Computed values

1. fergusonite yttrium niobate, uniaxial strain ε = +2.25% along [001]: HSE06@PBE theoretical minimum vertical band gap 5.786 eV; vs expt.: unstrained YNbO4 (C2/c): band gap = 4.1 eV (powder, absorption edge and luminescence excitation)